Calculated properties

[rev-vdW-DF2] CoGePt₃Si₃ (Pm): near-Fermi-level density of states (DOS, window half-width ≈ 0.2 eV) = 0.290 states/eV per atom
[r2SCAN meta-GGA] Ge₂O₁₀Sn₃ (Cmmm): ΔE_f = -1.81 eV/atom
[DFT (PBE)] cubic perovskite HfO₃Sr (remark: without LO-TO splitting): highest Γ-point phonon frequency = 579 cm^-1
[DFT (PBE)] Al₂InSb₃ (P3m1): unit cell dimension a = 4.500 Å, lattice parameter c = 11.02 Å, calculated density = 4.591 g/cc, avg. NN distance r_NN = 2.720 Å
[PBE+D3(BJ)] In₂SSe (R3m): m_e* = 0.11 mₑ
[PBEsol+D3(BJ)] low quartz (O₂Si), -1% biaxial strain in the (0001) plane: average volume per atom = 12.2 A^3/atom; vs expt.: unstrained O2Si (P3221): volume = 12.58 Å³/atom (298 K, diffraction)
[RPBE] HfNSiZr (R3m) (remark: doubtful: it includes the strain energy of another functional's geometry): ΔE_f = -1.01 eV/atom
[DFT (PBEsol)] simple cubic Bi (Pm-3m): near-Fermi-level density of states (DOS, window half-width ≈ 0.2 eV) = 0.550 states/eV per atom, mean Fermi speed = 16.98 10⁵ m/s, modulus of rigidity (Hill average) = 17.56 GPa, modulus of elasticity (Hill average) = 47.45 GPa, elastic tensor component C11 = 136.5 GPa, elastic tensor component C12 = 11.20 GPa; vs expt.: Bi (R-3m): shear modulus = 12 GPa, Young's modulus = 31.7 GPa (298 K)
[HSE06@PBE] CdCl₄Mg, two-dimensional (2D) nanosheet, +2% uniaxial strain in its plane, at right angles to a shortest lattice vector: valence band maximum below the vacuum level = 8.95 eV
[MACE-MPA-0+D3(BJ) (machine-learned potential)] BeCd2HgS4 (Pmm2): average volume per atom = 21.9 A^3/atom
[DFT (PBEsol)] pyrochlore Lu₂O₇Sn₂: K_0 = 184 GPa
[HSE06 hybrid DFT] AlMgO₅P (P2₁/c), +2.25% shear strain between [010] and [001]: calculated direct band gap = 7.046 eV
[r2SCAN meta-GGA] SrAs2O6 (P-31m), on the lattice of CaAs2O6: modulus of rigidity (Hill average) = 79.71 GPa, modulus of elasticity (Hill average) = 208.2 GPa, elastic tensor component C11 = 371.6 GPa, elastic tensor component C12 = 161.9 GPa, elastic tensor component C13 = 112.7 GPa
[PET-MAD-S 1.6 (machine-learned potential)] PbGeMoO6 (P312): K_0 = 104 GPa
[DFT (PBEsol)] rock salt BrRb: static dielectric constant = 5.3; vs expt.: static permittivity = 5 (rock salt)
[PET-OMAD-S (machine-learned potential)] CdO₆Si₂Zn (R3), +3% uniaxial strain along [1-100]: E(ε) − E(0) = 7.405 meV atom⁻¹, uniaxial stress (tension positive) = 8.139 GPa
[PET-OMAD-S (machine-learned potential)] HfRe₂Si₂Zr (Amm2), -2.25% uniaxial strain along [100], other dimensions held: E(ε) − E(0) = 8.155 meV atom⁻¹, uniaxial stress (tension positive) = -7.608 GPa
[MACE-MPA-0+D3(BJ) (machine-learned potential)] Rb2GeS3 (C2/m), -0.5% biaxial strain in the (100) plane: E(ε) − E(0) = 0.181 meV atom⁻¹, average in-plane normal stress (+ tensile, − compressive) = -0.193 GPa
[r2SCAN meta-GGA] LaLuRu₆Si₄ (P6/mmm), at 3 GPa: volume strain ε_V = -1.500 %
[DFT (PBEsol)] GaAlP2 (Cm): unit cell dimension a = 12.79 Å, unit-cell edge length b = 3.860 Å, lattice parameter c = 6.677 Å, calculated density = 3.247 g/cc, avg. NN distance r_NN = 2.360 Å, ∠(a, c) of the conventional cell = 100.1 °
[DFT (PBEsol)] CCo₆SeZn₂ (P4/mmm): ΔE_f = 0.44 eV/atom
[DFT (PBE)] Sr2ZrHfO6 (P4mm): calculated density = 6.203 g/cc, avg. NN distance r_NN = 2.187 Å, unit cell dimension a = 4.151 Å, lattice parameter c = 8.402 Å, avg. NN distance at the Hf site (6 neighbors) = 2.085 Å
[rSCAN] As₄CaNi₄Sr (C2/m): near-Fermi-level density of states (DOS, window half-width ≈ 0.2 eV) = 0.485 states/eV per atom
[DFT (PBEsol)] anti-CdCl2-type Cs₂O, -1.2% biaxial strain in the (0001) plane: E(ε) − E(0) = 0.891 meV atom⁻¹, average in-plane normal stress (+ tensile, − compressive) = -0.360 GPa
[WC] cubic GeTe (Fm3̄m): average volume per atom = 26.3 A^3/atom; vs expt.: volume = 26.81 Å³/atom (diffraction)
[MACE-MPA-0 (machine-learned potential)] MgCu2O4 (R3m): E − E(I41/a) = 60.34 meV atom⁻¹
[DFT (PBE)] Sn2PbSi (R3m): near-Fermi-level density of states (DOS, window half-width ≈ 0.2 eV) = 0.172 states/eV per atom, mean Fermi speed = 5.798 10⁵ m/s, modulus of rigidity (Hill average) = 20.34 GPa, modulus of elasticity (Hill average) = 51.72 GPa, elastic tensor component C11 = 65.84 GPa, elastic tensor component C12 = 24.78 GPa
[DFT (PBEsol)] BaS₂Sn (P2₁/c), +2% uniaxial strain along [010] (remark: without LO-TO splitting): highest Γ-point phonon frequency = 274 cm^-1
[DFT (PBE)] O₉Pb₃Ti₂Zr (P3̄m1): elastic tensor component C13 = 60.45 GPa, elastic tensor component C33 = 195.3 GPa, elastic tensor component C44 = 68.06 GPa
[AM05] Al₂FeMnSn₂ (P4̄m2), -1.2% biaxial strain in the (001) plane: near-Fermi-level density of states (DOS, window half-width ≈ 0.2 eV) = 0.774 states/eV per atom, spin polarization ratio near the Fermi energy = -58.70 %, maximum atom-resolved spin moment = 1.878 Bohr magnetons, E(ε) − E(0) = 3.274 meV atom⁻¹, average in-plane normal stress (+ tensile, − compressive) = -2.733 GPa
[GFN1-xTB (tight binding)] Ge₃Si₁₁ (Imm2), +3% uniaxial strain along [100], other dimensions held: E(ε) − E(0) = 8.588 meV atom⁻¹, uniaxial stress (tension positive) = 3.924 GPa
[HSE06@PBE] cubic AlLaO₃, +1% biaxial strain in the (001) plane: calculated direct band gap = 5.168 eV; vs expt.: unstrained AlLaO3 (R-3c): band gap = 5.6 eV (single crystal, optical measurement)